Computed values

gamma-TiCu [P4/nmm]
functional: DFT-PBEsol
enthalpy of formation: -0.14 eV/atom
measured: formation enthalpy -19.2 kJ/mol (powder, high-temperature calorimetry)

PbGe2C [R3m], +1.6% biaxial strain in the (11-20) plane
functional: DFT-PBEsol
calculated band gap: 0.00 eV

TaZn2 [Cmmm], +1.6% uniaxial strain along [001]
functional: PET-OMat-S (machine-learned potential)
elastic strain energy: 2.060 meV/atom
applied uniaxial stress (σ > 0 for tension): 2.849 GPa

tantalum pentoxide [Cmmm], -1.5% strain applied along the [100] axis
functional: DFT-PBE
a: 3.813 Å
unit-cell parameter b: 13.26 Å
cell length c: 3.893 Å
density ρ: 7.456 g/cm3
avg. NN distance rNN: 1.944 Å
shortest Ta nearest-neighbour distance: 1.915 Å
measured: unstrained Ta2O5 (phase not stated): density 8.2 g/cm³ (printed as specific gravity)

ordered Hf0.5Zr0.5N [P3m1], at 3 GPa
functional: DFT-PBEsol
volume: 11.4 A^3/atom

ZrPtNi2Si4 [Pm]
functional: MACE-MPA-0 (machine-learned potential)
remark: doubtful: it relaxed to a cell whose proportions differ from the given one's by over 8%
bulk modulus B: 144 GPa

GeSi3C3Sn [Pm], -0.8% biaxial strain parallel to (010)
functional: PET-OMat-S (machine-learned potential)
elastic strain energy: 1.482 meV/atom
⟨σ∥⟩ (tension positive): -2.110 GPa

ordered In1.5Al1.5N2As [P3m1], +0.75% biaxial strain parallel to (0001)
functional: MACE-MPA-0 (machine-learned potential)
elastic strain energy: 0.973 meV/atom
⟨σ∥⟩ (tension positive): 1.186 GPa

Ti2V2Si3Pd [Pmmm]
functional: r2SCAN+rVV10
calculated band gap: 0.00 eV

beta-cristobalite silica [Fd-3m], -1% biaxial strain parallel to (111)
functional: PET-OMAD-S+D3(BJ) (machine-learned potential)
elastic strain energy: 2.915 meV/atom
⟨σ∥⟩ (tension positive): -2.760 GPa

ordered Ca0.5Sr0.5RuO3 [Amm2]
functional: DFT (LDA)
enthalpy of formation: -2.29 eV/atom

PbSn4Te5 [I4/mmm], +3% uniaxial strain along [100]
functional: DFT-PBEsol
cell length c: 31.58 Å
density ρ: 6.857 g/cm3
avg. NN distance rNN: 3.142 Å
shortest Sn nearest-neighbour distance: 3.126 Å
longest Sn–X distance (X = first-shell neighbor): 3.183 Å
mean strain normal to the load axis: -0.903 %

InAl2PAs2 [I-4m2], at 0.5 GPa
functional: DFT-r2SCAN
calculated band gap: 1.72 eV

In2MnGeTe5 [P3m1]
functional: rev-vdW-DF2
density ρ: 6.420 g/cm3
avg. NN distance rNN: 2.872 Å
a: 4.192 Å
cell length c: 16.91 Å
mean In-site bond distance (CN = 6): 3.070 Å

ordered Ge0.125Si0.875 [R3m], in the unit cell of SnSi7
functional: DFT-PBEsol
remark: without LO-TO splitting
highest-frequency Γ mode without LO–TO splitting: 472 1/cm

TaIrO4 [P21/c]
functional: DFT (LDA)
remark: doubtful: the gap is so narrow that the bands may be inverted
hole eff. mass (directional harmonic avg.): 0.989 m₀

Pb4SnSe5 [R-3m], +0.5% biaxial strain parallel to (0001)
functional: DFT-PBEsol
lattice strain perpendicular to the (0001) planes: -0.537 %

ScGaAl2P4 [P4/mmm], +3% biaxial strain parallel to (001)
functional: MS2
calculated band gap: 0.00 eV

AgCu2Sn [P3m1]
functional: DFT-r2SCAN
calculated band gap: 0.00 eV

RuIr3O8 [Cmmm]
functional: PET-OMat-S (machine-learned potential)
volume: 10.9 A^3/atom

rutile titanium dioxide, -1.5% strain applied along the [001] axis
functional: DFT-HSE06
remark: doubtful: it includes the strain energy of another functional's geometry
elastic strain energy: 4.043 meV/atom

copper(II) sulfide [P42/mmc], -3% strain applied along the [110] axis
functional: r2SCAN+D4
volume: 17.6 A^3/atom
measured: unstrained CuS (P63/mmc): volume 16.82 Å³/atom (55 K, diffraction)

ordered Mg0.5Cd0.5ScV [Cmmm], ε_biax = +2.4% in the (001) plane, all other strains zero
functional: DFT-PBEsol
density of states within about 0.2 eV of the Fermi energy: 0.665 states/eV per atom
elastic strain energy: 9.218 meV/atom
⟨σ∥⟩ (tension positive): 3.212 GPa

CaYb [Pmmn], -0.75% uniaxial strain along [100]
functional: PET-OMat-S (machine-learned potential)
remark: doubtful: it relaxed to a cell whose proportions differ from the given one's by over 8%
elastic strain energy: 0.145 meV/atom
applied uniaxial stress (σ > 0 for tension): -0.199 GPa

lead selenide, sheet
functional: DFT-PBEsol
CBM effective mass: 0.11 m₀

YGa2AlN4 [Pm]
functional: mBJ
CBM effective mass: 0.26 m₀

ordered Zr0.5Ti0.5WSi2 [Pm]
functional: MACE-MPA-0 (machine-learned potential)
remark: doubtful: it relaxed to a cell whose proportions differ from the given one's by over 8%; without LO-TO splitting
highest-frequency Γ mode without LO–TO splitting: 398 1/cm

SrPbHfTiO6 [Pmmm]
functional: DFT-PBE
hole eff. mass (directional harmonic avg.): 0.517 m₀

InTaCl8 [P2], +0.75% biaxial strain parallel to (010)
functional: PBE+D3(BJ)
longest Ta–X distance (X = first-shell neighbor): 2.577 Å
lattice strain perpendicular to the (010) planes: -0.691 %

CoAg2Cu [R3m], -1% strain applied along the [0001] axis
functional: DFT (LDA)
density of states within about 0.2 eV of the Fermi energy: 0.788 states/eV per atom
average vF: 3.876 10⁵ m/s
spin polarization around the Fermi energy: -61.27 %
highest spin moment of any atom: 1.536 Bohr magnetons
elastic strain energy: 0.887 meV/atom
applied uniaxial stress (σ > 0 for tension): -2.174 GPa

Heusler CrFe2Al
functional: DFT-PBEsol
net spin moment: 0.24 Bohr magnetons per atom
measured: saturation moment per atom 0.3952 μB (2 K, SQUID)

zincblende silver chloride
functional: GW (G₀W₀@LDA)
calculated minimum vertical band gap: 2.693 eV
measured: AgCl (Fm-3m): smallest direct gap 5.1 eV (roughly, at an unstated temperature, from the absorption edge)